Cu3SbSe4 in I-42m, (100) surface, 11.3 Å film / DFT-PBEsol (remark: doubtful: the cell's symmetry or starting geometry may have kept it from a lower structure) / work function 5.25 eV
MoWTe4, ultrathin sheet / DFT-PBEsol / work function 4.47 eV
(11-20)-oriented MoSiC2 surface in P6_3mc, d_slab = 4.7 Å / DFT (LDA) / work function 4.98 eV
(110)-oriented CsCl-type cobalt monoaluminide surface, d_slab = 10.0 Å / DFT-PBE / work function 4.87 eV
PdScSb, thin film exposing the (110) face, film thickness ~9 Å, plane indexed on the ordered lattice, Ta replacing the outermost Sb atoms / DFT-PBE / work function 3.81 eV
(111)-oriented gold surface in Fm-3m, d_slab = 4.7 Å / PBE+D3 / work function 5.41 eV [experiment: work function = 5.31 eV (fcc, (111) face)]
WTaO4, thin film exposing the (100) face, ~10 Å thick ({110} of the parent tetragonal lattice) / DFT-PBEsol / work function 4.31 eV
B2CTe in R3m, ultrathin sheet, 2-layer slab / DFT-PBEsol (remark: doubtful) / work function 3.25 eV
(110)-oriented AlCo2Nb surface in P4/mmm, d_slab = 3.9 Å / DFT-PBEsol / work function 4.22 eV
(110)-oriented AlInCu surface in F-43m, d_slab = 6.5 Å / DFT-PBE / work function 4.27 eV
(100)-oriented C49 titanium disilicide surface, d_slab = 5.3 Å / RPBE / work function 4.37 eV [experiment: TiSi2 (Fddd): work function = 3.95 eV]
GaIn3Se4, Sn dopant on an In site (site 3 of 3) in a sheet, 8.33% Sn doping / DFT-PBE / work function 4.12 eV
(100)-oriented marcasite-type copper diselenide surface, d_slab = 7.5 Å / r2SCAN+rVV10 / work function 5.15 eV
(100)-oriented CoIrSi2 surface in P2_1, d_slab = 9.2 Å / DFT-PBEsol / work function 4.87 eV
(10-10)-oriented anti-NiAs-type rhodium monoboride surface, d_slab = 5.8 Å / DFT-PBEsol / work function 4.50 eV
(001)-oriented cubic cobalt monogermanide surface, d_slab = 4.6 Å / DFT-PBE / work function 4.52 eV
Pd3Ni in C2/c, (001) surface, 4.4 Å film / DFT-r2SCAN / work function 5.07 eV
LiAg2Cd in Fm-3m, (110) surface, 9.4 Å film / PBE+D3 / work function 3.94 eV
hafnium(IV) carbide, thin film exposing the (110) face, approximately 14 Å thick, with Nb on the outermost Hf sites / DFT (LDA) / work function 4.56 eV
(110)-oriented manganese monotelluride surface in Fm-3m, d_slab = 9.9 Å / DFT-PBEsol (remark: not the ground state) / work function 4.03 eV [experiment: MnTe (P63mc): work function = 4.2 eV (film, UPS)]
(10-10)-oriented FeBC surface in P6_3mc, d_slab = 4.7 Å / DFT-PBE / work function 4.68 eV
BiSnSbTe4, As dopant on a Te site (next to 3 Bi and 3 Sn) in a sheet, 1/16 substitution / PW91 (remark: doubtful) / work function 4.92 eV
(001)-oriented Al12Ta surface in Im-3, d_slab = 7.7 Å / DFT-r2SCAN / work function 4.24 eV
TaAsP, thin film exposing the (100) face, ~12 Å thick, indexed on the ordered crystal's axes / RPBE / work function 4.63 eV
CrCS in Pmn21, (100) surface, 7.2 Å film / DFT (LDA) (remark: doubtful: the cell's symmetry or starting geometry may have kept it from a lower structure) / work function 4.73 eV
(100)-oriented dizirconium silicide surface in I4/mcm, d_slab = 9.8 Å / DFT-PBE / work function 2.85 eV
(001)-oriented fcc indium metal surface, d_slab = 16.4 Å / DFT-PBE / work function 3.66 eV [experiment: In (phase not stated): work function = 4.12 eV (polycrystal or average over low-index faces)]
SnHfS2Se2, ultrathin sheet / WC (remark: doubtful) / work function 6.06 eV
(001)-oriented AlIn6 surface in C2/m, d_slab = 9.4 Å / r2SCAN+D3(BJ)-ATM / work function 4.05 eV
nickel monoaluminide, thin film exposing the (11-20) face, ~8 Å thick ({110} of the parent cubic lattice), outermost Al replaced by Ga / rev-vdW-DF2 / work function 4.67 eV
ZnPd, thin film exposing the (101) face, with a thickness of about 9 Å / DFT-PBE / work function 4.65 eV
(001)-oriented NiPdSi2 surface in P2_1/m, d_slab = 11.7 Å / DFT (LDA) / work function 4.77 eV